DFT results

At the rVV10 level, C7H5NS5 [#2] (uniaxial [100] strain of -1%) shows a me* of 1.31 m0.

At the RPA@PBEsol level, copper germanide [#139] (remark: doubtful: it includes the strain energy of another functional's geometry) shows a formation energy of 0.00 eV per atom.

According to PBEsol, iron aluminum silicide (Fe14AlSi) [#65] (remark: without LO-TO splitting) has an ω_max(Γ) of 420 cm-1.

According to HSE06, lithium silver lutetium sulfide (Li3AgLu4S8) [#164] has a threshold energy for strong absorption (10 per micrometer) of 3.511 eV, a power reflection coefficient at 589 nm of 19.40 %, a n at 589 nm of 2.574, a k (589 nm) of 0.000, a n at 193 nm of 2.639 and a k (193 nm) of 0.973.

According to r²SCAN+D3(BJ), sulfuryl chloride [#43] (pressure: 4 GPa) (remark: doubtful: it relaxed to a cell whose proportions differ from the given one's by over 8%) has a V/N of 17.2 Å^3/atom.

At the HSE06+D3(BJ) level, C16H30Si2 [#2] (pressure: 1 GPa) (remark: doubtful) shows a me* of 4.96 m0.

At the PBEsol level, intermetallic Cu5Sn [#155] shows a formation energy of 0.00 eV per atom.

At the r²SCAN level, hafnium titanium chromium nitride (HfTi2Cr2N5) [#160] (-3.6% (10-10) biaxial strain) shows a magnetization M of 0.45 μB per atom.

At the HSE06 level, scandium dioxide [#12] (+2.4% (001) biaxial strain) (remark: doubtful: the k-points may have missed a band edge, or a crossing of bands) shows a me* of 1.56 m0.

According to rev-vdW-DF2, hafnium hydride (HfH4) [#15] (pressure: 2 GPa) has a V/N of 6.4 Å^3/atom.

At the PBEsol level, intermetallic NbW3Mo [#42] (pressure: 6 GPa) shows a V/N of 15.6 Å^3/atom.

At the r²SCAN level, In2AsP [#31] shows an energy per atom referenced to the Cm atomic arrangement of -0.835 meV per atom.

At the WC level, intermetallic ZrPd5Ag2 [#139] shows a DOS within ~0.2 eV of EF of 0.341 states/eV per atom.

According to r²SCAN0, Al2Se3S2 [Cm] (-1% uniaxial strain along [010]) has a theoretical band gap Eg of 3.56 eV.

At the HSE06 level, Ta6IrRh [Pm-3] shows a V/N of 16.9 Å^3/atom.

According to r²SCANh, LiCs2NF6 [#225] (pressure: 3 GPa) has a theoretical lowest direct band-gap energy E_dir of 4.118 eV.

At the r²SCAN level, Y4N2STe2 [#12] (+1.6% axial strain along [001] at fixed cross-section) shows a theoretical lowest direct band-gap energy E_dir of 1.356 eV.

At the vdW-DF-cx level, IBr3 [#2] (using the ICl3 cell parameters) (remark: doubtful) shows a me* of 0.34 m0.

At the PET-OMat-S (machine-learned potential) level, YCoIn5 [P4/mmm] (+0.8% uniaxial strain along [001]) shows a V/N of 22.7 Å^3/atom.

According to r²SCAN+SOC, intermetallic ScPt6Ag [#123] (biaxially strained by +1.6% in the (001) plane, cell otherwise fixed) has a DOS within ~0.2 eV of EF of 0.971 states/eV per atom, an E_strain of 11.28 meV per atom and an average of the two in-plane principal stresses (tension taken as positive) of 6.867 GPa.

According to r²SCAN, intermetallic TiFe2Al [#123] (-0.75% (100) biaxial strain) has a theoretical band gap Eg of 0.00 eV.

At the PBEsol level, CuAg2PS4 [#40] shows an energy per atom referenced to the I-4 atomic arrangement of 11.02 meV per atom.

According to revTPSS, ZnTe [P63/mmc] (at 4 GPa) has a V/N of 25.6 Å^3/atom. In the lab, ZnTe (F-43m) at ambient pressure shows a volume of 28.08 Å³/atom (diffraction).

At the r²SCAN level, PbHgMg4Se4Te2 [#8] (+1.5% (010) biaxial strain) shows a hole effective mass (harmonic mean over directions) of 0.879 m0, an E_strain of 1.932 meV per atom and an average of the two in-plane principal stresses (tension taken as positive) of 0.697 GPa.